Ca2InNbO6 (P21/c): theory against experiment

### Volume
| source | value | notes |
|---|---|---|
| LDA | 11.99 Å³/atom | calculated |
| r2SCAN+rVV10 | 12.38 Å³/atom | calculated |
| PBEsol | 12.37 Å³/atom | calculated |
| HSE06 | 12.45 Å³/atom | calculated |
| PBE0 | 12.44 Å³/atom | calculated |
| HSE06+D3 | 12.13 Å³/atom | calculated |
| r2SCAN+D4 | 12.4 Å³/atom | calculated |
| r2SCANh | 12.39 Å³/atom | calculated |
| PBE | 12.82 Å³/atom | calculated |
| RPBE | 13.19 Å³/atom | calculated |
| revPBE+D3 | 12.56 Å³/atom | calculated |
| PBE+D3 | 12.55 Å³/atom | calculated |
| r2SCAN+D3 | 12.37 Å³/atom | calculated |
| r2SCAN | 12.49 Å³/atom | calculated |
| experiment | 12.52 Å³/atom | diffraction |